Calculated properties

With PBE, we obtain for a neutral La monovacancy in LaPd2Zn (space group #194) (32-atom supercell) a density of states within about 0.4 eV of the Fermi level of 0.451 states/eV per atom.

Calculations on ordered Zr0.5Ti0.5Si2 (space group #22) with RPBE yield a density of states within about 0.4 eV of the Fermi level of 0.361 states/eV per atom.

Calculations on a Ni-for-Cu substitution (site 5 of 6) in Co4Cu3 (space group #156) (16.7% Ni-doped) with LDA yield a density of states within about 0.4 eV of the Fermi level of 0.950 states/eV per atom, a spin polarisation near the Fermi level of -43.87 %, a net spin moment of the cell of 12.48 μB and a largest spin moment on one atom of 1.545 μB.

Calculations on Cu substituting for Pd in PtPdSi (space group I-4m2) (1 in 8) with PBEsol yield a density of states within about 0.4 eV of the Fermi level of 0.421 states/eV per atom.

In experiments on CuRh2O4 (tetragonally distorted spinel, I41/amd), the ordered moment is 0.56 μB (powder, for Cu, 4 K, neutron scattering). With PW91, we obtain for CuRh2O4 (space group #227) a density of states within about 0.4 eV of the Fermi level of 0.667 states/eV per atom and a largest spin moment on one atom of 0.000 μB.

With PBEsol, we obtain for Fe substituting for Cu in CuSe2 (space group Pa-3) (1 in 8) (remark: doubtful) a density of states within about 0.4 eV of the Fermi level of 0.558 states/eV per atom.

With PBEsol, we obtain for NiAs-type zirconium monotelluride a density of states within about 0.4 eV of the Fermi level of 0.433 states/eV per atom.

With PBE, we obtain for the neutral N interstitial in α-elemental iron (32-atom supercell) a density of states within about 0.4 eV of the Fermi level of 0.880 states/eV per atom, a spin polarisation near the Fermi level of 20.19 %, a net spin moment of the cell of 70.71 μB and a largest spin moment on one atom of 2.340 μB.

With PBE, we obtain for a Ti-for-Nb substitution (site 1 of 2) in Ta3Nb2VC3 (space group #156) (sublattice concentration 1/8) a density of states within about 0.4 eV of the Fermi level of 0.446 states/eV per atom.

Calculations on TaNbWSe4S2 (space group #8) with LDA (remark: doubtful: the average over energy may be far from the value at the Fermi level itself, and can even change the other way) yield a density of states within about 0.4 eV of the Fermi level of 0.397 states/eV per atom.

With LAK, we obtain for Pd6GeSi2 (space group #157) a density of states within about 0.4 eV of the Fermi level of 0.206 states/eV per atom.

With r²SCAN, we obtain for Sc8Al7Au (space group #65) (middle dopant pair) a density of states within about 0.4 eV of the Fermi level of 0.572 states/eV per atom and an interaction energy of the pair (negative for attraction) of 0.013 eV.

With PBE+D3(BJ), we obtain for an Al-for-Sn substitution in zinc-blende Sn0.5Ge0.5 (6.25% Al-doped) (remark: doubtful) a density of states within about 0.4 eV of the Fermi level of 0.121 states/eV per atom.

With PBE, we obtain for a nanosheet of tantalum(IV) sulfide (remark: doubtful) a density of states within about 0.4 eV of the Fermi level of 0.602 states/eV per atom.

With PBE, we obtain for a neutral Si monovacancy (next to 1 Mo, 5 Si and 4 W) in ordered W0.75Mo0.25Ge0.25Si1.75 (space group #38) (24-atom supercell) a density of states within about 0.4 eV of the Fermi level of 0.339 states/eV per atom.

With r2SCAN+D3(BJ), we obtain for the neutral Cu interstitial in TaWSSe3 (space group #156) (24-atom supercell) a density of states within about 0.4 eV of the Fermi level of 0.252 states/eV per atom.

Calculations on ordered Ta0.25Nb0.75N (space group #187) with PBEsol yield a density of states within about 0.4 eV of the Fermi level of 0.203 states/eV per atom, a shear modulus (Hill average) of 218.3 GPa, a Young's modulus (Hill average) of 541.7 GPa, an elastic constant C11 of 639.6 GPa, an elastic constant C12 of 225.0 GPa and an elastic constant C13 of 184.7 GPa.

Calculations on a neutral W monovacancy (site 2 of 3) in NbW3S8 (space group #25) (24-atom supercell) with r2SCAN+D3(BJ) yield a density of states within about 0.4 eV of the Fermi level of 0.510 states/eV per atom.

With r²SCAN, we obtain for Zr3Ru3V2Si (space group #174) a density of states within about 0.4 eV of the Fermi level of 0.839 states/eV per atom.

With PBE, we obtain for the neutral H interstitial in ordered Ba0.5Sr0.5NbO3 (space group #123) (30-atom supercell) a density of states within about 0.4 eV of the Fermi level of 0.246 states/eV per atom.

With r2SCAN+SOC, we obtain for neutral W on the Ta site (next to 4 Mo, 6 Ta and 4 W) in Ta3WMo2 (space group #38) (24-atom supercell) a density of states within about 0.4 eV of the Fermi level of 0.625 states/eV per atom.

Calculations on RuCo5Al6 (space group #123) with r2SCAN+rVV10 yield a density of states within about 0.4 eV of the Fermi level of 0.324 states/eV per atom.

Calculations on a neutral Ag monovacancy (next to 12 Ag) in Ag3In (space group #164) (36-atom supercell) with PBEsol (remark: doubtful) yield a density of states within about 0.4 eV of the Fermi level of 0.285 states/eV per atom.

With AM05, we obtain for copper disulphide (space group #205) a density of states within about 0.4 eV of the Fermi level of 0.489 states/eV per atom.